Cr3Ir (space group Pm-3n) / DFT-r2SCAN / lattice parameter a 4.605 angstrom / density 11.84 g/cm3 / mean distance to the closest neighbouring atom 2.371 angstrom / shortest center-to-vertex distance in the Ir coordination polyhedron 2.574 angstrom / longest Ir–neighbour distance in the first coordination sphere 2.574 angstrom [experimental value: a = 4.668 Å (A15)]
U2RuGa8 (space group P4/mmm), +2.4% uniaxial strain along [001] / DFT-r2SCAN (remark: not the ground state; doubtful) / ΔE vs. the undeformed cell 4.342 meV per atom / longitudinal stress in uniaxial tension (+) or compression (−) 3.233 GPa
CrPd3 (space group #139) / DFT-PBEsol / density of states N(E) averaged over approximately E_F ± 0.2 eV 1.320 states/eV per atom / spin polarization around the Fermi energy 54.17 % / largest on-site spin moment 2.668 μB
Ca3LaSe4 (space group #65), uniaxial [010] strain of -1.5% / DFT-r2SCAN / longest La–neighbour distance in the first coordination sphere 3.037 angstrom / mean strain normal to the load axis 0.206 %
VS (space group Cmcm), on the lattice of VSe / DFT (LDA) / total magnetic moment per atom 0.00 μB/atom
Al2AsSb (space group #160) / DFT-r2SCAN / orientationally averaged effective hole mass (harmonic average) 0.255 m0
CoFe2Pd3 (space group #8) / MACE-MPA-0 (machine-learned potential) (remark: without LO-TO splitting) / highest phonon wavenumber at q = 0 (without LO–TO splitting) 231 cm⁻¹
CoFe5Zn2 (space group #55) / DFT-PBEsol / R at 589 nm 65.55 % / refractive index at 589 nm 2.668 / extinction coefficient at 589 nm 4.186 / refractive index at 193 nm 1.327 / extinction coefficient at 193 nm 1.712
BaMg2Pd (space group #63) / PET-OMat-S (machine-learned potential) (remark: without LO-TO splitting) / highest phonon wavenumber at q = 0 (without LO–TO splitting) 237 cm⁻¹
La2MgO6Si (space group #148) / vdW-DF-cx / average electron effective mass 0.96 m0
AlInTe2 (space group #166) / optB88-vdW / E_form -0.39 eV per atom
L10 CoPt (space group #123), +4.5% biaxial (001) strain at constant perpendicular cell length / PBEsol+SOC / total magnetic moment per atom 1.17 μB/atom [experimental value: unstrained CoPt (P4/mmm): net moment 1.2 μB/atom]